formula; symmetry; system; theory; average volume per atom [Å³/atom]; observed
Ba4AgAu2Bi; R-3m; -; PET-OMat-S (machine-learned potential); 36.2; -
cubic BaFeO3; -; +1.2% strain applied along the [111] axis; optPBE-vdW; 12.5; unstrained BaFeO3 (R3m): volume = 13.08 Å³/atom (293 K, diffraction)
CuTe2Y; P-3m1, trigonal; -; AM05+U; 25.0; -
Cu7Pb; Fm-3m, cubic; -; DFT (r2SCAN); 13.3; -